First-principles data

Compound, Space group, Case, Method, Remark, Static relative permittivity, experiment
SrCaMgAsP, Cmc21, -, GGA-PBEsol, doubtful, 17.5, -
Na2ScInCl6, R3, -, GGA-PBEsol, -, 10.5, -
Be₂Cd₂SeS₃, Pm, -, r²SCAN, -, 8.9, -
Al6AsP3Sb2, P1, -, GGA-PBEsol, doubtful, 11.9, -
HgZn₅S₄Se₂, P3m1, -, GGA-PBEsol, doubtful, 10.9, -
KLiO, P4/nmm, -, GGA-PBEsol, -, 9.9, -
LaAuSe₂, C2/m, "biaxially strained by -3% in the (001) plane, cell otherwise fixed", r²SCAN, -, 14.1, -
Cs₂Rb₂OIBr, I4mm, -, r²SCAN, -, 7.4, -
K₂ScSbTe₃S, Pm, uniaxially strained by -1.2% along [001], r²SCAN, -, 21.2, -
4H-zinc monosulfide, -, "+4.5% shear, axes [11̄00] and [112̄0]", GGA-PBEsol, -, 9.0, "unstrained ZnS (F-43m): static permittivity 8.9 (300 K, oscillator fit to infrared reflectivity)"
CsHF, C2/m, at 1.5 GPa, GGA-PBEsol, -, 6.3, -
YCuSnS3, P21/m, -, GGA-PBEsol, -, 32.3, -